Simulation summary

Q: What does r2SCAN+rVV10 give for As7BiIn8 (F-43m, no. 216)?
A: The volume is 29 Å³ per atom.

Task: estimate the r²SCAN result for HgK2S4Sn (I-42m, no. 121).
Answer: volume 26 Å³ per atom

Task: estimate the r2SCAN+U result for O3V2 (C2/c, no. 15).
Answer: volume 10 Å³ per atom
Experimentally, it has a volume of 10.01 Å³/atom (diffraction).

Q: What does HSE06 give for zinc-blende CdO?
A: The volume is 16 Å³ per atom.
Experimentally, CdO (Fm-3m) has a volume of 12.94 Å³/atom (diffraction).